DFT results

Q: What does r²SCAN give for Cr3BTeO9 (No. 173)?
A: The magnetic moment is 0.64 μ_B/atom.

Q: What does GGA-PBEsol give for GeSi3O8 (C2) (+1.6% uniaxial strain along [010], other dimensions held)?
A: The m_h* (harmonic average over directions) is 2.416 m_e, the E_strain is 0.485 meV atom⁻¹ and the uniaxial stress (+ tensile, − compressive) is 0.741 GPa.

Task: estimate the GGA-PBEsol result for InGaN2 (P4/mmm) (at 10 GPa).
Answer: unit-cell edge length a 3.116 Å, c 4.401 Å, ρ 8.258 g/cm^3, mean nearest-neighbour distance 2.200 Å, d_min(N–first shell) 2.200 Å and longest center-to-vertex distance in the N coordination polyhedron 2.204 Å

Q: What does GGA-PBEsol give for CdZn2In2O6 (No. 160) ((11-20) biaxial strain, ε = -0.8%) (remark: doubtful)?
A: The m_h* (harmonic average over directions) is 1.016 m_e.

Q: What does SevenNet-l3i5 (machine-learned potential) give for Li4NbAu3O8 (C2/m)?
A: The lowest ω_opt(Γ) (< 0 if imaginary) is -134.5 cm⁻¹.

Q: What does WC give for YAgO2 (P-6m2) (started as P3m1)?
A: The atomic volume is 15.7 Å³ per atom.

Task: estimate the GGA-PBEsol result for CaF2-type NiSi2.
Answer: density of electronic states g(E) within roughly 0.2 eV on either side of the Fermi level 0.294 states/eV per atom and mean Fermi speed 6.663 10⁵ m/s

Task: estimate the GGA-PBEsol result for BaPb3Al2Ta2O12 (I4mm).
Answer: C33 283.6 GPa, C44 112.0 GPa, ν_H 0.251, isotropic aggregate V_P 5.987 km s⁻¹, polycrystalline transverse sound velocity 3.452 km s⁻¹ and θ_D^el 494.5 K

Task: estimate the WC result for Ruddlesden-Popper Ba2PbO4 (No. 139).
Answer: calculated energy gap 1.24 eV
In experiments on it, the optical gap is 1.45 eV (from a Tauc plot, at an unstated temperature, by diffuse reflectance, on a powder).

Q: What does GGA-PBE give for EuRu2GaAs (No. 107) ((001) biaxial strain, ε = +1.5%) (remark: doubtful)?
A: The density of electronic states g(E) within roughly 0.2 eV on either side of the Fermi level is 1.145 states/eV per atom and the spin polarization near E_F is 59.94 %.

Task: estimate the GGA-PBE result for Fe4Co (Fmmm) (+2% uniaxial strain along [010]) (remark: doubtful).
Answer: density of electronic states g(E) within roughly 0.2 eV on either side of the Fermi level 0.803 states/eV per atom

Q: What does PBEsol+D3(BJ) give for 2H-CuAlO2 (P63/mmc) (+2.4% biaxial strain in the (0001) plane) (remark: without LO-TO splitting)?
A: The highest Γ-point phonon frequency is 824 cm⁻¹.
Experiment gives unstrained CuAlO2 (delafossite, R-3m) a highest zone-centre phonon of 767 cm⁻¹ (powder, Raman spectroscopy).

Q: What does CHGNet 0.3.0 (machine-learned potential) give for PbFCl-type BaFCl (fixed BaFBr cell)?
A: The lowest ω_opt(Γ) (< 0 if imaginary) is 65.73 cm⁻¹.

Q: What does GGA-PBEsol give for In2GaN3 (No. 156) ((0001) biaxial strain, ε = -4.5%)?
A: The atomic volume is 13.2 Å³ per atom.

Task: estimate the GGA-PBEsol result for LaNi2Ge2 (I4/mmm).
Answer: E_f -0.73 eV/atom

Task: estimate the GGA-PBEsol result for Mg2InAl3O8 (Cm).
Answer: calculated smallest valence-to-conduction band gap at the same k-point 3.082 eV

Q: What does GGA-PBE give for an isolated sheet of GeBiSbTe4?
A: The unit-cell edge length a is 4.297 Å, the cell parameter along the b axis is 7.455 Å, the mean nearest-neighbour distance is 2.995 Å, the thickness excluding van der Waals radii is 11.28 Å, the d_min(Ge–first shell) is 2.840 Å and the longest center-to-vertex distance in the Ge coordination polyhedron is 2.852 Å.

Task: estimate the MS2 result for CuBiSeCl2 (Cmcm) (on the lattice of CuBiSCl2).
Answer: electron effective mass m* 0.40 m_e

Task: estimate the GGA-PBEsol result for AgAl4 (No. 187).
Answer: calculated energy gap 0.00 eV

Q: What does LDA give for Mn2Ni (P4/nmm)?
A: The density of electronic states g(E) within roughly 0.2 eV on either side of the Fermi level is 1.486 states/eV per atom and the highest spin moment of any atom is 0.003 Bohr magnetons.

Task: estimate the HSEsol result for TiO2 (No. 152) (-0.8% strain applied along the [1-100] axis).
Answer: calculated smallest valence-to-conduction band gap at the same k-point 5.049 eV
Experimentally, unstrained TiO2 (anatase, I41/amd) has a smallest direct gap of 3.98 eV (experiment quoted from earlier work).

Q: What does HSE06@PBE give for ordered WS0.5Se1.5 (No. 156) ((0001) biaxial strain, ε = -3.6%) (remark: doubtful: the step to a band edge, which was taken from another method's bands, may not hold here)?
A: The calculated energy gap is 1.39 eV.

Task: estimate the r²SCAN result for In2BSb3 (No. 164) ((11-20) biaxial strain, ε = -2%).
Answer: unit-cell edge length a 3.425 Å, c 13.72 Å, ρ 7.096 g/cm^3, mean nearest-neighbour distance 2.849 Å, d_min(In–first shell) 3.293 Å and longest center-to-vertex distance in the In coordination polyhedron 3.513 Å

Q: What does GGA-PBE give for a sheet of SnGeSe2 (remark: doubtful: the k-points may have missed a band edge, or a crossing of bands)?
A: The valence band maximum below the vacuum level is 4.77 eV.

Q: What does PET-OMat-S (machine-learned potential) give for Hf (P6/mmm)?
A: The atomic volume is 22.3 Å³ per atom.
In the lab, Hf (P63/mmc) shows a volume of 22.35 Å³/atom (diffraction).

Q: What does PET-MAD-S 1.6 (machine-learned potential) give for CsCl-type InY?
A: The atomic volume is 26.5 Å³ per atom.
Measurements on InY (Pm-3m) find a volume of 27.65 Å³/atom (diffraction).

Task: estimate the PBEsol+U result for zinc-blende ZnS (remark: doubtful: it includes the strain energy of another functional's geometry).
Answer: structural energy difference relative to the R3m form -1.08 meV atom⁻¹

Q: What does LDA give for InAlAsSb (No. 156) (+1% strain applied along the [11-20] axis)?
A: The lowest ω_opt(Γ) (< 0 if imaginary) is 35.27 cm⁻¹.

Task: estimate the GGA-PBE result for NaInO (No. 216) (remark: without LO-TO splitting).
Answer: highest Γ-point phonon frequency 181 cm⁻¹

Task: estimate the r²SCAN result for Ta2VC3 (No. 12) (C2/m-type ordering).
Answer: calculated energy gap 0.00 eV

Q: What does PET-OMat-S (machine-learned potential) give for Sc3InN4 (R-3m) (+2.4% uniaxial strain along [0001])?
A: The E_strain is 7.021 meV atom⁻¹ and the uniaxial stress (+ tensile, − compressive) is 7.964 GPa.

Q: What does GGA-PBEsol give for Fe5Co2Ni3 (No. 10) (uniaxial ε_[010] = +2%, ε_⊥ = 0) (remark: doubtful)?
A: The E_strain is 3.815 meV atom⁻¹.